At the PBEsol level, Na2TlNbO4 [I-42m] shows a strong optical absorption onset E_onset at 10 μm⁻¹ of 3.623 eV, a R at 589 nm of 14.15 %, a n at 589 nm of 2.206, a k at 589 nm of 0.000, a n at 193 nm of 2.082 and a k at 193 nm of 1.053.
According to r²SCAN, Zr_Ta (next to 3 Nb and 5 W) in Ta3NbW8 [P3m1] (1/12 substitution) has a density of states N(E) averaged over approximately EF ± 0.4 eV of 0.511 states/eV per atom.
According to vdW-DF2, neutral Y_Po in YPo [Fm-3m] (supercell size: 32 atoms, chemical potential limit: Y-rich) (remark: doubtful: it includes the strain energy of another functional's geometry) has an E_f of 1.92 eV.
As measured, Ga0.5In0.5As (alloy, F-43m) has a band gap of 0.72 eV (polycrystal, 300 K, direct, n = 5e16 to 2.5e18 cm-3, photoconductivity). According to sX-LDA, the (110) surface of GaInAs2 [Pmc21] (7.2 Å film) has a computed direct band gap of 1.369 eV.
At the PBEsol level, CoCuInBi (110) [Pmc2_1] (thickness t = 12.9 Å) shows an average nearest-neighbor distance of 2.548 Å, a slab thickness between the outermost nuclei of 12.21 Å and a minimum interatomic distance of 2.439 Å.
At the vdW-DF-cx level, O_N (next to 3 Ta and 3 V) in TaNbV2N4 [P-6m2] (1/16 substitution) (remark: doubtful: it includes the strain energy of another functional's geometry) shows a substitutional energy of -0.74 eV.
In experiments on undoped Sr3Sc2Cu2O5Se2 (I4/mmm), the band gap is 2.9 eV. At the r²SCAN+D3(BJ)-ATM level, neutral V_O (4-fold site) in Sr3Sc2Cu2O5Se2 [I4/mmm] (28-site supercell) shows a computed largest gap near EF of 0.746 eV and a computed energy separation between the highest filled and lowest empty states of 0.746 eV.
According to LDA, CuZnBi [F-43m] has a density of states N(E) averaged over approximately EF ± 0.2 eV of 0.342 states/eV per atom and a mean Fermi speed of 10.44 10⁵ m/s.
At the optB88-vdW level, neutral Zn_Ti in Ti4Pd4Zn [I4/mmm] (27-atom host supercell, chemical potentials taken from the elemental phases) (remark: doubtful: it includes the strain energy of another functional's geometry) shows an E_f of 0.03 eV.
At the PBEsol level, sodium perrhenate [I4_1/a] shows a volume per atom of 13.9 Å³/atom.
At the optB88-vdW level, MgIr2In (110) [Fm-3m] (thickness t = 8.9 Å) (remark: doubtful) shows a density of states N(E) averaged over approximately EF ± 0.2 eV of 0.692 states/eV per atom.
At the PBEsol+DMFT level, the (100) surface of ScNiP [Pnma] (12.5 Å film) shows a max. long-lived d moment (PM state) of 0.071 μ_B, a maximum equal-time d-shell moment of 1.003 μ_B and a mass enhancement factor of 1.089.